| formula | space group | system | method | remark | result | experiment |
|---|---|---|---|---|---|---|
| YBi2O4Cl | P4/mmm | - | GGA-PBEsol | - | volume 16.5 Å³ per atom | volume = 16.46 Å³/atom (diffraction) |
| PdRu3Ge4 | Pm | - | PET-OMat-S (machine-learned potential) | - | lowest optical phonon at the zone centre (negative if imaginary) 87.14 cm⁻¹ | - |
| rhombohedral lutetium molybdenum sulfide LuMo₆S₈ | R-3 | (0001) in-plane biaxial strain of +1.2% | LDA | doubtful | density of states within about 0.4 eV of the Fermi level 0.277 states/eV per atom | - |
| triclinic ordered In₀.₅Ga₀.₂₅Al₀.₂₅P | P1 | ordered Cm structure with 46% unlike-atom pairs | GGA-PBEsol | - | theoretical band gap 0.93 eV | In0.5Ga0.25Al0.25P (alloy, F-43m): band gap = 2.25 eV (disordered alloy, at direct-indirect crossover composition) |
| orthorhombic ordered Si₀.₅Ge₀.₅ | Pmma | - | GGA-PBE | - | volume 21.9 Å³ per atom | - |
| cubic manganese platinum silver germanide MnPtAgGe | F-43m | - | GGA-PBEsol | - | volume 15.3 Å³ per atom | - |
| trigonal gallium aluminum arsenide Ga₅AlAs₆ | P3m1 | (0001) in-plane biaxial strain of +2.4% | GGA-PBEsol | - | volume 23.6 Å³ per atom | - |
| wurtzite AlN | P63mc | - | GGA-PBEsol | - | elastic constant C33 357.4 GPa; elastic constant C44 110.8 GPa; Poisson's ratio (Hill average) 0.253; Vickers hardness (empirical estimate) 18.01 GPa; longitudinal speed of sound in a polycrystal 10.54 km/s; transverse speed of sound in a polycrystal 6.059 km/s | C33 = 395 GPa (wurtzite), C44 = 118 GPa (hexagonal, single crystal, 298 K), Poisson's ratio = 0.26, Knoop hardness = 1230 kgf/mm², or 12.06 GPa (100 g load), longitudinal speed of sound = 10400 m/s (single crystal, thickness extensional mode), transverse speed of sound = 6333 m/s (wurtzite) |
| CuAl2-type chromium diantimonide | - | FM state | GGA-PBE | - | lattice constant a 6.533 Å; lattice constant c 5.757 Å; density 7.989 g/cm³; mean distance to the nearest neighbour 2.847 Å | CrSb2 (loellingite, Pnnm): density = 7.24 g/cm³ |
| hexagonal hafnium molybdenum nitride HfMo₂N₃ | P-6m2 | - | GGA-PBE | - | density of states within about 0.4 eV of the Fermi level 0.414 states/eV per atom | - |
| tetragonal ruthenium nickel germanide RuNiGe₂ | P4/mmm | strained +5.4% in shear between [110] and [001] | PET-OMat-S (machine-learned potential) | - | energy relative to the unstrained cell 3.477 meV/atom; shear stress 1.558 GPa | - |
| rhombohedral ordered In₀.₅Ga₀.₅P₀.₅As₀.₅ | R3m | - | LDA | - | volume 23.5 Å³ per atom | - |
| tetragonal CdInTeSe | P4/mmm | +4.5% [110] uniaxial strain, lateral dimensions fixed | PBE+D4 | - | density of states within about 0.2 eV of the Fermi level 0.245 states/eV per atom; mean Fermi velocity 10.50 10⁵ m/s; energy relative to the unstrained cell 15.40 meV/atom; uniaxial stress, positive in tension 3.719 GPa | - |
| rhombohedral lead cadmium tin telluride PbCdSnTe₄ | R3m | [0001] axis strained uniaxially by -3% | rev-vdW-DF2 | - | density of states within about 0.2 eV of the Fermi level 0.572 states/eV per atom | - |
| tetragonal TiPdZn₂ intermetallic | P4/mmm | (100) in-plane biaxial strain of -0.8% | MACE-MPA-0 (machine-learned potential) | - | volume 15.1 Å³ per atom | - |
| tetragonal Si₂CGe | I-42d | (100) in-plane biaxial strain of +1.5% | r²SCAN | - | lowest optical phonon at the zone centre (negative if imaginary) 163.7 cm⁻¹ | - |
| GeS | - | sheet, +2.4% biaxial strain in its plane | GGA-PBE | - | mean electron mass 0.41 electron masses | - |
| orthorhombic ordered Hf₀.₇₅Zr₀.₂₅O₂ | Amm2 | -2.4% [010] uniaxial strain, lateral dimensions fixed | LDA | doubtful: it includes the strain energy of another functional's geometry | energy relative to the unstrained cell 1.645 meV/atom | - |
| SiO2 | P6522 | +0.75% uniaxial strain along [0001] | HSE06 | - | theoretical band gap 7.35 eV | unstrained SiO2 (phase not stated): band gap = 9.0 eV (indirect) |
| cubic Ba₃NP | Pm-3m | - | PET-OMat-S (machine-learned potential) | - | volume 32.4 Å³ per atom | - |
| trigonal cobalt nickel oxide CoNi₅O₆ | P-3m1 | (0001) in-plane biaxial strain of +2.4% | SCAN | - | largest spin moment on one atom 2.588 μB | - |
| TaCrC2 | P-6m2 | - | GGA-PBE | - | volume 11.7 Å³ per atom | - |
| monoclinic lead bismuth selenide Pb₇Bi₄Se₁₃ | C2/m | [100] axis strained uniaxially by +1% | GGA-PBEsol | - | mean electron mass 0.14 electron masses | - |
| In2GaP2As | P3m1 | - | r²SCAN | - | elastic constant C33 141.4 GPa; elastic constant C44 31.84 GPa; Poisson's ratio (Hill average) 0.273; Vickers hardness (empirical estimate) 5.541 GPa; longitudinal speed of sound in a polycrystal 4.911 km/s; transverse speed of sound in a polycrystal 2.743 km/s | - |